Simulation summary

formula  symmetry  case  method  remark  result  observed
BN  Fmm2  -1% uniaxial strain along [010]  GFN1-xTB (tight binding)  -  effective mass of electrons 0.94 m_0  -
In1 N1 P1 Sc1  P3m1  -  r2SCAN  -  formation energy -0.84 eV atom⁻¹  -
magnesium metastannate  Pca2₁  -  PBEsol  -  density 5.771 g/cm^3; average distance from each atom to its closest neighbor 2.044 angstrom; unit cell dimension a 5.238 angstrom; lattice parameter b 7.828 angstrom; cell length c 5.361 angstrom; mean Mg-site bond distance (CN = 5) 2.075 angstrom  -
Bi2 O6 Pb1 Sn1  P4/mmm  -  PBE  -  calculated band-gap energy 0.00 eV  -
cubic perovskite lead titanium oxide  -  external pressure of 4 GPa  HSE06  -  calculated band-gap energy 2.64 eV  -
NbSi4C3Ge2  P3m1  -  LDA  doubtful: it includes the strain energy of another functional's geometry  formation energy 0.09 eV atom⁻¹  -
C1 Ge2 Si2 Sn1  P3m1  uniaxially strained by -2% along [0001]  r2SCAN  -  unit cell dimension a 3.806 angstrom; cell length c 18.48 angstrom; density 4.757 g/cm^3; average distance from each atom to its closest neighbor 2.206 angstrom; minimum first-shell distance around C 1.882 angstrom; largest C–ligand distance in the first coordination shell 1.888 angstrom  -
Co2 Hf1 O5  Cmcm  -  PBE+U  -  unit cell dimension a 3.701 angstrom; lattice parameter b 10.13 angstrom; cell length c 10.44 angstrom  -
Cr1 Mo1 Sb4  P2  -  PBE  -  total magnetic moment per atom 0.00 μB/atom  -
tungsten trisulphide  P6/mmm  -  r2SCAN  -  mean density of states in a window of roughly ±0.4 eV centred on E_F 0.484 states/eV per atom  -
Nb4CNS2  P-3m1  -  RPBE  -  mean density of states in a window of roughly ±0.2 eV centred on E_F 0.551 states/eV per atom  -
Cr1 O2 Pt1  C2/m  +1% biaxial strain parallel to (010)  PBEsol  doubtful: the result may have an error that comes from the set-up or the analysis  largest local spin magnetic moment μ_spin 2.167 μB  -
As2 Cu1 Ga1 K1  P4̄m2  -  LDA  -  density 4.479 g/cm^3; average distance from each atom to its closest neighbor 2.603 angstrom; unit cell dimension a 3.843 angstrom; cell length c 8.088 angstrom; mean K-site bond distance (CN = 4) 3.151 angstrom  -
cerussite (lead(II) carbonate)  Pnma  +2% biaxial strain parallel to (001)  PBE  -  ΔE vs. the undeformed cell 1.710 meV atom⁻¹; average in-plane stress (tensile positive) 1.108 GPa  -
WMo2  P-3m1  +3.6% biaxial strain in the (0001) plane  LDA  -  mean density of states in a window of roughly ±0.2 eV centred on E_F 0.611 states/eV per atom; average v_F 6.808 10⁵ m/s  -
dimagnesium plumbide  Fm3̄m  external pressure of 4 GPa  PBE  -  volume per atom 25.2 Å³/atom  Mg2Pb (Fm-3m) at ambient pressure: volume = 26.62 Å³/atom (diffraction)